Task: estimate the DFT-PBEsol result for monoclinic Ag3Cd2BiO6 (#12).
Answer: volume 15.5 Å³ per atom

Task: estimate the TPSS result for BiO2 (I41/amd).
Answer: volume 17.9 Å³ per atom
As measured, BiO2 (P21/m) has a volume of 23.80 Å³/atom (298 K, diffraction).

Q: What does DFT-PBEsol give for Ge4SSe2Te (I-42m)?
A: The volume is 26.2 Å³ per atom.

Task: estimate the rev-vdW-DF2 result for trigonal Ti2ZrSe4Te2 (#164).
Answer: volume 24.7 Å³ per atom

Q: What does SevenNet-0 (machine-learned potential) give for tetragonal BaRuO4 (#88) (remark: not the ground state)?
A: The volume is 17.4 Å³ per atom.

Task: estimate the rVV10 result for monoclinic TiZrVTe6 (#8) (+0.8% biaxial strain in the (001) plane).
Answer: volume 29.1 Å³ per atom

Q: What does PET-OMat-S (machine-learned potential) give for orthorhombic Ni2CuIn (#59)?
A: The volume is 13.3 Å³ per atom.

Task: estimate the DFT-PBEsol result for Li3BiO4 (I-43m).
Answer: volume 10.2 Å³ per atom

Task: estimate the SevenNet-0 (machine-learned potential) result for hexagonal Hf2InN (#194).
Answer: volume 17.1 Å³ per atom

Task: estimate the MEAM (force field) result for tetragonal Co3Ni2 (#123) (+1.5% biaxial strain in the (110) plane).
Answer: volume 11.2 Å³ per atom

Task: estimate the r2SCAN+rVV10 result for C2H2N2O (Pnma).
Answer: volume 10.7 Å³ per atom

Task: estimate the PET-MAD-S 1.6 (machine-learned potential) result for orthorhombic In7Sn5 (#25) (remark: doubtful: it relaxed to a cell whose proportions differ from the given one's by over 8%).
Answer: volume 26.5 Å³ per atom

Task: estimate the MACE-MPA-0 (machine-learned potential) result for tetragonal KTiF2Cl2 (#123).
Answer: volume 21.7 Å³ per atom

Q: What does PET-OMAD-S (machine-learned potential) give for rhombohedral La5Y3Sb8 (#166) (+0.75% biaxial strain in the (0001) plane)?
A: The volume is 32.1 Å³ per atom.

Task: estimate the DFT (r2SCAN) result for hexagonal HfZrSbAs (#186).
Answer: volume 22.0 Å³ per atom

Task: estimate the DFT-PBEsol result for monoclinic BeCu2PbSe4 (#5).
Answer: volume 21.9 Å³ per atom

Q: What does r2SCAN+D3(BJ)-ATM give for Ce2O2Cl5 (Cmmm) (-0.75% biaxial strain in the (010) plane)?
A: The volume is 26.4 Å³ per atom.

Task: estimate the r2SCAN+rVV10 result for monoclinic WMo2Te6 (#12) (+1.2% biaxial strain in the (001) plane).
Answer: volume 26.3 Å³ per atom

Q: What does WC give for cubic SnS (#221)?
A: The volume is 20.9 Å³ per atom.
Measurements on SnS (Pnma) find a volume of 24.19 Å³/atom (diffraction).

Task: estimate the SevenNet-0 (machine-learned potential) result for monoclinic Pt2Cu3Au3 (#10) (P2/m order with 53% unlike pairs).
Answer: volume 15.5 Å³ per atom

Task: estimate the r2SCAN+D3(BJ) result for rhombohedral ReF6 (#148) (at 2 GPa).
Answer: volume 12.6 Å³ per atom

Task: estimate the DFT-PBEsol result for monoclinic Ag10Te4SeS (#5) (at 3 GPa).
Answer: volume 22.7 Å³ per atom

Task: estimate the DFT-PBEsol result for rhombohedral InNiF6 (#148) (spins alternating (10-11) planes).
Answer: volume 12.5 Å³ per atom

Task: estimate the DFT-PBEsol result for tetragonal Ba3Sc2Cr2As2O5 (#139).
Answer: volume 17.2 Å³ per atom